DFT results

## Sr$_{2}$Fe$_{2}$O$_{5}$ (Pbam)
HSE06 results
calculated minimum direct energy gap: 3.83 eV
observed: Sr2Fe2O5 (Ima2): band gap = 2.0 eV (film, optical transmission edge)

## Ba$_{2}$PdUO$_{6}$ (C2/m)
HSE06 results
calculated minimum direct energy gap: 2.81 eV
calculated band gap with SOC: 2.73 eV
calculated smallest direct gap including spin–orbit coupling (SOC): 2.73 eV

## Li$_{2}$AgPaS$_{4}$ (P2/m)
HSE06 results
calculated minimum direct energy gap: 1.48 eV
calculated band gap with SOC: 1.33 eV
calculated smallest direct gap including spin–orbit coupling (SOC): 1.33 eV

## Hg2GeF8 (C2/m)
HSE06 results
calculated minimum direct energy gap: 4.02 eV
calculated band gap with SOC: 3.34 eV
calculated smallest direct gap including spin–orbit coupling (SOC): 3.82 eV

## C$_{14}$H$_{14}$CuN$_{4}$O$_{6}$ (P$\bar{1}$)
HSE06 results
calculated minimum direct energy gap: 2.79 eV

## PbFCl-type CaBrF (P4/nmm)
HSE06 results
calculated minimum direct energy gap: 6.60 eV
calculated band gap with SOC: 6.42 eV
calculated smallest direct gap including spin–orbit coupling (SOC): 6.42 eV

## northupite (Na$_{3}$Mg(CO$_{3}$)$_{2}$Cl)
HSE06 results
calculated minimum direct energy gap: 6.05 eV
calculated band gap with SOC: 6.05 eV

## Ba2MgMo4O10(SeO3)4 (P1)
HSE06 results
calculated minimum direct energy gap: 2.22 eV

## Ag3CdCl8 (C2/m)
HSE06 results
calculated minimum direct energy gap: 1.11 eV

## SrAm$_{2}$(PO$_{4}$)$_{2}$ (R$\bar{3}$m)
HSE06 results
calculated minimum direct energy gap: 2.55 eV

## C$_{18}$H$_{30}$O$_{2}$ (P$\bar{1}$)
HSE06 results
calculated minimum direct energy gap: 4.52 eV
calculated band gap with SOC: 4.40 eV

## MgMn$_{2}$GaO$_{6}$ (P1)
HSE06 results
calculated minimum direct energy gap: 1.53 eV

## GaSeBr$_{7}$ (Pc)
HSE06 results
calculated minimum direct energy gap: 3.18 eV
calculated band gap with SOC: 3.03 eV

## La₂ZnIrO₆ (P2₁/c)
HSE06 results
calculated minimum direct energy gap: 1.45 eV

## K3IrCl6 (P21/c)
HSE06 results
calculated minimum direct energy gap: 3.57 eV
calculated band gap with SOC: 3.35 eV
calculated smallest direct gap including spin–orbit coupling (SOC): 3.35 eV

## Rb2Hg3Te2 (C2/m)
HSE06 results
calculated minimum direct energy gap: 0.65 eV
calculated band gap with SOC: 0.45 eV
calculated smallest direct gap including spin–orbit coupling (SOC): 0.45 eV

## TlAg$_{3}$S$_{2}$ (Pbcn)
r²SCAN results
calculated minimum direct energy gap: 1.02 eV
calculated band gap with SOC: 0.89 eV

## CsRbNpO4 (I4mm)
HSE06 results
calculated minimum direct energy gap: 3.39 eV

## C$_{18}$H$_{26}$N$_{2}$O$_{20}$Yb$_{2}$ (P$\bar{1}$)
r2SCAN+rVV10 results
calculated minimum direct energy gap: 1.02 eV
calculated band gap with SOC: 0.80 eV

## Pr2TmCuS5 (Cmc21)
HSE06 results
remark: 4f levels left out
calculated minimum direct energy gap: 1.05 eV

## KNa$_{2}$CrH$_{6}$ (P2$_{1}$/c)
HSE06 results
calculated minimum direct energy gap: 4.10 eV

## MgHg$_{3}$S$_{4}$ (P$\bar{4}$3m)
HSE06 results
calculated minimum direct energy gap: 1.37 eV
calculated band gap with SOC: 1.36 eV
calculated smallest direct gap including spin–orbit coupling (SOC): 1.36 eV

## BaSrY$_{4}$Cu$_{2}$O$_{10}$ (Pmc2$_{1}$)
HSE06 results
calculated minimum direct energy gap: 3.82 eV

## Pu(TeO$_{3}$)$_{2}$ (P2$_{1}$/c)
HSE06 results
calculated minimum direct energy gap: 2.84 eV

## SbAsO$_{4}$ (P2$_{1}$/m)
GW (G₀W₀@r2SCAN) results
calculated minimum direct energy gap: 5.88 eV
quasiparticle weight at the valence band maximum: 0.79
QP renormalization factor Z$_{CBM}$: 0.82
calculated band gap with SOC: 5.61 eV
calculated smallest direct gap including spin–orbit coupling (SOC): 5.85 eV

## Ba$_{4}$LuRe$_{2}$O$_{12}$ (R$\bar{3}$m)
HSE06 results
calculated minimum direct energy gap: 0.23 eV

## Nb$_{2}$S$_{2}$ICl (Imm2)
HSE06 results
calculated minimum direct energy gap: 0.92 eV
calculated band gap with SOC: 0.92 eV
calculated smallest direct gap including spin–orbit coupling (SOC): 0.92 eV

## ordered chalcopyrite ZnSnP$_{2}$
HSE06 results
calculated minimum direct energy gap: 1.68 eV
calculated band gap with SOC: 1.65 eV
calculated smallest direct gap including spin–orbit coupling (SOC): 1.65 eV
observed: band gap = 1.62 eV, band gap = 1.66 eV

## CsTlCuCl4 (P21/m)
r2SCAN+U+rVV10 results
calculated minimum direct energy gap: 0.89 eV
calculated band gap with SOC: 0.87 eV

## HoY$_{2}$N$_{3}$ (P$\bar{3}$m1)
HSE06 results
remark: 4f levels left out
calculated minimum direct energy gap: 1.49 eV

## Sm(HCO2)3 (R3m)
HSE06 results
remark: 4f levels left out
calculated minimum direct energy gap: 5.97 eV

## LiPuO$_{2}$ (P2$_{1}$/c)
r²SCAN results
calculated minimum direct energy gap: 0.48 eV
calculated band gap with SOC: 0.35 eV